Task: estimate the LDA result for substitutional Sr on the Ca site (Sr_{Ca}) in CaLaCo4 (No. 216) (1/4 substitution).
Answer: average DOS within approximately ±0.4 eV of the Fermi level 1.425 states/eV per atom, electron spin polarization in an energy window around EF -43.18 %, total spin magnetic moment of the cell 8.312 Bohr magnetons and largest single-site spin moment (m_max) 0.614 Bohr magnetons

Q: What does r²SCAN give for In substituting for Mg in Mg2Ga (P63/mmc) (1 in 36)?
A: The average DOS within approximately ±0.4 eV of the Fermi level is 0.348 states/eV per atom.

Q: What does mBEEF give for substitutional Nb on the Ta site (Nb_{Ta}) in 2Ha-TaSe2 (1/8 substitution) (remark: doubtful: the cells may differ in a second way, such as a distortion that only some of them made, so their differences needn't come from the stated change)?
A: The average DOS within approximately ±0.4 eV of the Fermi level is 0.589 states/eV per atom.

Q: What does AM05 give for a neutral Ti monovacancy (V_{Ti}) in TiWP2 (No. 164) (periodic cell with 36 atoms)?
A: The average DOS within approximately ±0.4 eV of the Fermi level is 0.479 states/eV per atom.

Task: estimate the LAK result for a neutral Y-on-Pd antisite (Y_{Pd}) (next to 8 Pd and 4 Y) in LaYPd6 (No. 123) (periodic cell with 32 atoms).
Answer: average DOS within approximately ±0.4 eV of the Fermi level 0.240 states/eV per atom

Q: What does rSCAN give for a neutral Se monovacancy (V_{Se}) in Sc4SeS3 (No. 221) (periodic cell with 32 atoms)?
A: The average DOS within approximately ±0.4 eV of the Fermi level is 0.588 states/eV per atom.

Q: What does N12 give for Mo3Co3Al2 (No. 155)?
A: The average DOS within approximately ±0.4 eV of the Fermi level is 0.932 states/eV per atom.

Q: What does TM give for substitutional Pd on the Ag site (Pd_{Ag}) in Ba3SrAg (No. 221) (with 25% palladium)?
A: The average DOS within approximately ±0.4 eV of the Fermi level is 1.224 states/eV per atom.

Task: estimate the PBEsol result for Ti4RuNi3Si4 (No. 6).
Answer: average DOS within approximately ±0.4 eV of the Fermi level 0.693 states/eV per atom

Task: estimate the HSE06 result for Ta substituting for Ti in TiCoPtAl (I-4m2) (1 in 8) (remark: doubtful: the average over energy may be far from the value at the Fermi level itself, and can even change the other way).
Answer: average DOS within approximately ±0.4 eV of the Fermi level 0.325 states/eV per atom

As measured, SrFeO3 (Pm-3m) has an ordered moment of 2.96 μB (cubic perovskite, single crystal, for Fe, 2 K, single-crystal neutron diffraction).
Q: What does r²SCAN give for cubic perovskite SrFeO3?
A: The average DOS within approximately ±0.4 eV of the Fermi level is 0.165 states/eV per atom, the electron spin polarization in an energy window around EF is 11.17 % and the largest single-site spin moment (m_max) is 3.291 Bohr magnetons.

Q: What does HSEsol give for AgCu9 (No. 83)?
A: The average DOS within approximately ±0.4 eV of the Fermi level is 0.222 states/eV per atom.

Q: What does HSE12 give for a neutral S-on-Se antisite (S_{Se}) (site 3 of 4) in TaPt2S2Se4 (No. 8) (periodic cell with 27 atoms)?
A: The average DOS within approximately ±0.4 eV of the Fermi level is 0.219 states/eV per atom.

Q: What does HSE06 give for Sc4GaN3 (No. 194)?
A: The average DOS within approximately ±0.4 eV of the Fermi level is 0.175 states/eV per atom.

Task: estimate the r²SCAN+SOC result for a neutral Ti monovacancy (V_{Ti}) (next to 4 Sb and 8 Ti) in Ti5In2Sb (No. 139) (periodic cell with 32 atoms).
Answer: average DOS within approximately ±0.4 eV of the Fermi level 0.915 states/eV per atom

Q: What does HSE06 give for Pd9CuBi2 (No. 123)?
A: The average DOS within approximately ±0.4 eV of the Fermi level is 0.446 states/eV per atom.